First-principles data

At the r2SCAN level, the (10-10) facet of LaPt5 (P6/mmm, hexagonal) (top layer Pt, then 2 Pt) shows a WF of 5.49 eV.
At the r2SCAN level, the (111) facet of Ti6PdSb (Pm-3, cubic) (top layer Sb, then 3 Ti) shows a WF of 3.65 eV.
At the r2SCAN level, the (001) surface of YPd2GeSi (I4mm) (ending in Ge over 2 Pd) shows a WF of 4.46 eV.
At the r2SCAN level, the (111) surface of CsCl-type RuSi (Pm-3m) (ending in half a plane of Si over Ru) shows a WF of 4.59 eV.
At the r2SCAN level, the (001) facet of TbCo2Si2 (I4/mmm, tetragonal) (top layer Tb, then Si) shows a WF of 2.88 eV.
According to r2SCAN, the (111) facet of Nb4Fe2N (Fd-3m, cubic) (top layer 3 Fe, then 3 Nb) has a WF of 4.21 eV.
According to r2SCAN, the (110) facet of cubic Laves phase HfW2 (top layer HfW, then W) has a WF of 4.11 eV.
At the r2SCAN level, the (10-11) facet of CaScMg6 (P-6m2, hexagonal) (top layer CaMg, then ScMg) shows a WF of 3.00 eV.
At the r2SCAN level, the (100) facet of Pd5TlAs (P4/mmm, tetragonal) (top layer half a plane of Pd2Tl, then Pd3As) shows a WF of 4.37 eV.
According to r2SCAN, the (110) facet of Ba4Si23 (Pm-3n, cubic) (top layer 2 Si (out of BaSi4), then 2 Si) has a WF of 4.02 eV.
According to r2SCAN, the (110) surface of YMn4Al8 (I4/mmm) (ending in 2 Mn over 2 Al) has a WF of 4.30 eV.
At the r2SCAN+rVV10 level, the (001) surface of AuSbTe (C2/c) (ending in Sb over Au) shows a WF of 4.56 eV.
According to r2SCAN, the (10-10) facet of YCuIn (P-62m, hexagonal) (top layer In, then Cu) has a WF of 4.35 eV.
At the r2SCAN level, the (110) surface of L12 Mn3Rh (Pm-3m) (ending in MnRh over 2 Mn) shows a WF of 4.08 eV.
According to r2SCAN, the (01-12) facet of Mn2TiV3(PO4)6 (R3, rhombohedral) (top layer half a plane of Mn, then 2 O and 4 O) has a WF of 6.21 eV.
At the r2SCAN level, the (001) facet of Ca2In9Ga (P4/mmm, tetragonal) (top layer half a plane of InGa, then 2 In) shows a WF of 4.22 eV.
According to r2SCAN, the (001) facet of TiTa5C3 (C2/m, monoclinic) (top layer Ta, then Ta2C and Ta) has a WF of 4.67 eV.
According to r2SCAN, the (0001) facet of Zr10Al6O (P-31m, trigonal) (top layer half a plane of Zr, then Zr3Al3) has a WF of 3.49 eV.
At the r2SCAN level, the (100) facet of perovskite-type LaRh3B (top layer LaRh, then Rh2B) shows a WF of 3.15 eV.
According to r2SCAN, the (11-2) facet of La5Pd2O12 (C2/m, monoclinic) (top layer O, then PdO4, O and 5 La) has a WF of 5.30 eV.
According to r2SCAN, the (001) surface of BaYCoMnO5 (Pm) (ending in Ba over O) has a WF of 1.90 eV.
At the r2SCAN+rVV10 level, the (110) facet of Ag2MnAlSe4 (I-4, tetragonal) (top layer Se, then AgAl) shows a WF of 5.87 eV.
According to r2SCAN, the (0001) facet of NiTi3S6 (R-3, rhombohedral) (top layer half a plane of Ni, then 3 S) has a WF of 5.00 eV.
According to r2SCAN, the (100) facet of Nb2VO6 (P42/mnm, tetragonal) (top layer 3 O, then Nb2V) has a WF of 5.09 eV.
According to r2SCAN, the (-113) surface of Fe2Co13 (P-1) (ending in Fe2Co13 over Fe2Co13) has a WF of 5.05 eV.
At the r2SCAN level, the (112) surface of LaCo2AsN (Cmcm) (ending in Co over As) shows a WF of 3.42 eV.
According to r2SCAN, the (10-10) facet of LaScGa2Al2 (P-3m1, trigonal) (top layer GaAl, then LaSc) has a WF of 4.43 eV.
According to r2SCAN, the (001) facet of ThRhSi3 (I4mm, tetragonal) (top layer Rh, then 2 Si) has a WF of 4.42 eV.
According to r2SCAN+rVV10, the (10-110) facet of TaSe2 (R-3m, rhombohedral) (top layer half a plane of Se, then Ta) has a WF of 5.00 eV. Measurements on TaSe2 (P63/mmc) find a work function of 5.5 eV (film, 4 layers, in-situ ultraviolet photoemission).
At the r2SCAN level, the (31-1) facet of Ba2BiCu2S5 (C2/m, monoclinic) (top layer Cu, then Ba) shows a WF of 4.19 eV.
According to r2SCAN, the (111) facet of full-Heusler Co2ZrSn (top layer half a plane of Co, then Zr) has a WF of 3.83 eV.
At the r2SCAN level, the (101) facet of CaIr2Ge2 (I4/mmm, tetragonal) (top layer half a plane of Ca, then Ir) shows a WF of 3.20 eV.